BaB2S4 (Cc): theory against experiment

### Volume
| source | value | notes |
|---|---|---|
| lab | 20.99 Å³/atom | diffraction |
| PBEsol+D3 | 20.1 Å³/atom | calculated |
| r2SCAN+rVV10 | 20.96 Å³/atom | calculated |
| DFT-r2SCAN | 21.65 Å³/atom | calculated |
| DFT-PBEsol | 20.72 Å³/atom | calculated |
| MACE-MPA-0 (machine-learned potential) | 22.44 Å³/atom | calculated |
| DFT-PBE | 22.21 Å³/atom | calculated |
| r2SCANh | 21.6 Å³/atom | calculated |